{"formula": "TiSi2-type Al2Ru", "case": "-0.75% uniaxial strain along [010]", "xc": "DFT-HSE06", "min. optical phonon freq. at Γ (imag. as negative) [1/cm]": 133.7}
{"formula": "Al2NP", "sg": "P3m1, #156", "case": "+0.8% biaxial strain in the (11-20) plane", "xc": "GAM", "min. optical phonon freq. at Γ (imag. as negative) [1/cm]": 162.7}
{"formula": "IrRbSe2", "sg": "R-3m, #166", "xc": "DFT-HSE06", "min. optical phonon freq. at Γ (imag. as negative) [1/cm]": 69.27}
{"formula": "CdP2", "sg": "Pna21", "xc": "DFT-r2SCAN", "min. optical phonon freq. at Γ (imag. as negative) [1/cm]": 57.28, "⟨ε∞⟩": 8.754, "long-wavelength index of refraction (isotropic average)": 2.959, "expt.": "CdP2 (P43212): refractive index = 3.281 (single crystal, at 632.8 nm, along c, 293 K); CdP2 (tetragonal): electronic permittivity = 8.1 (single crystal, in the basal plane, 300 K, infrared reflectivity oscillator fit)"}
{"formula": "ordered GaTe0.5S0.5", "sg": "R3m, #160", "xc": "DFT-r2SCAN", "min. optical phonon freq. at Γ (imag. as negative) [1/cm]": 69.69}
{"formula": "Sc4PdNi2Cu", "sg": "R-3m", "case": "-0.5% biaxial strain in the (10-10) plane", "xc": "DFT-r2SCAN", "min. optical phonon freq. at Γ (imag. as negative) [1/cm]": 71.82}
{"formula": "BiLiRb2", "sg": "Cmcm, #63", "case": "+2% biaxial strain in the (001) plane", "xc": "PET-OMat-S (machine-learned potential)", "min. optical phonon freq. at Γ (imag. as negative) [1/cm]": 34.55}
{"formula": "Hf4GaSnN2", "sg": "P-6m2", "xc": "DFT-PBEsol", "min. optical phonon freq. at Γ (imag. as negative) [1/cm]": 55.75, "basal-plane ρe-ph at 300 K [μΩ·cm]": 17.32, "e-ph resistivity at 300 K (I ∥ c) [μΩ·cm]": 44.02, "electron-phonon coupling parameter": 0.425, "electron MFP at 300 K [nm]": 6.774}